First-principles data

DFT (PBE) run on NiSi (space group Pmmn), +0.75% biaxial strain in the (001) plane finished: lattice parameter along the a axis = 3.055 angstrom, lattice parameter b = 3.296 angstrom, c-axis lattice parameter = 4.700 angstrom, ρ = 6.091 g/cc, ⟨d_NN⟩ = 2.348 angstrom, minimum first-shell distance around Ni = 2.348 angstrom; vs experiment: NiSi (Pmmn): a = 3.027 Å (powder XRD, on the paper's own axes); unstrained NiSi (B31 (MnP type), Pnma): density 5.86 g/cm³
r2SCAN+rVV10 run on CrPS4 (space group C2/m) finished: volume per atom = 20.2 Å³/atom; vs experiment: CrPS4 (C2): volume 20.16 Å³/atom (diffraction)
DFT (PBEsol) run on Pb3ZrTi2O9 (space group Pm, #6), +3.6% (001) biaxial strain finished: hole eff. mass (directional harmonic avg.) = 0.609 m_e, E_strain = 18.67 meV per atom, average in-plane stress (tensile positive) = 6.161 GPa
DFT (PBE) run on LuIn2GaO6 (space group R3, #146) (remark: doubtful: it includes the strain energy of another functional's geometry) finished: ΔE_f = -2.06 eV/atom
PET-MAD-S 1.6 (machine-learned potential) run on Ca2SbCl (space group P3m1) finished: ΔE_f = -1.72 eV/atom
PET-MAD-S 1.6 (machine-learned potential) run on rock-salt GaP (space group Fm-3m), at 1.5 GPa (remark: doubtful: it includes the strain energy of another functional's geometry) finished: H − H(P63/mmc) = -77.94 meV per atom
SCAN run on Al6N5P (space group Cm, #8) finished: hole eff. mass (directional harmonic avg.) = 0.385 m_e
DFT-LDA run on AlB2N3 (space group P6_3/mmc, #194) (remark: doubtful: it includes the strain energy of another functional's geometry) finished: ΔE_f = -0.01 eV/atom
DFT (PBE) run on LuGaO3 (space group P63/mmc) finished: ΔE_f = -2.68 eV/atom
RPBE run on Ba2TiSnO6 (space group P4/mmm, #123) finished: hole eff. mass (directional harmonic avg.) = 1.335 m_e
r2SCAN meta-GGA run on Ag3In4Sb (space group Pm) (remark: doubtful: it includes the strain energy of another functional's geometry) finished: ΔE_f = 0.04 eV/atom
SCAN run on WMoB4 (space group P-3m1), P-3m1 order with 0% unlike pairs (remark: doubtful: it includes the strain energy of another functional's geometry) finished: energy relative to the P-3m1 ordering with 14% unlike pairs = 1.919 meV per atom